With HSE03, we obtain for Al₃NiCoRu (P4mm, no. 99) (+1% biaxial strain in the (110) plane) a volume of 12.3 Å3/atom. Calculations on AlPGeS (P3m1, no. 156) with rVV10 yield a volume of 22.5 Å3/atom. With r2SCAN+SOC, we obtain for Ga₂Ag₂Pt₃Pd (I4mm, no. 107) a volume of 15.3 Å3/atom. Calculations on ordered RhCd₀.₅Hg₁.₅ (Cmmm, no. 65) (-1.5% uniaxial strain along [010]) with PBEsol yield a volume of 17.4 Å3/atom. Calculations on thortveitite-type indium disilicate with optB86b-vdW yield a volume of 12.2 Å3/atom. As measured, In2Si2O7 (C2/m) has a volume of 11.89 Å³/atom (300 K, diffraction). Calculations on AlCr₂B (P6₃/mmc, no. 194) (+0.8% uniaxial strain along [11-20]) with LDA yield a volume of 10.8 Å3/atom. With HISS, we obtain for Cd₂Pb₂S₃Te (Pm, no. 6) a volume of 30.1 Å3/atom. Calculations on SnCdPSb (I2₁2₁2₁, no. 24) with r²SCAN yield a volume of 29.9 Å3/atom. Calculations on wurtzite zinc sulphide (P6₃mc, no. 186) (+2.4% uniaxial strain along [11-20]) with PBEsol yield a volume of 19.4 Å3/atom. In the lab, unstrained ZnS (P63mc) shows a volume of 19.81 Å³/atom (diffraction). With r²SCAN, we obtain for ZnCdSi₂As₄ (I4̄, no. 82) (+1% biaxial strain in the (100) plane) a volume of 22.9 Å3/atom. Calculations on In5Ga2P3Bi4 (R3m) with PET-MAD-S 1.6 (machine-learned potential) yield a volume of 31.1 Å3/atom. Calculations on AlIrTa (I4mm, no. 107) with r²SCAN yield a volume of 15.2 Å3/atom. With HISS, we obtain for Ga₂CdPt₂ (P3̄m1, no. 164) a volume of 17.5 Å3/atom. Calculations on Ga₃InBSb₅ (R3m, no. 160) with PBEsol yield a volume of 27.5 Å3/atom. Calculations on BiCaO₃ (R3, no. 146) (at 5 GPa) with r2SCAN+D3(BJ)-ATM yield a volume of 14.0 Å3/atom. Calculations on Cd₂Si₂AsP₃ (C2, no. 5) with HSE06 yield a volume of 21.9 Å3/atom.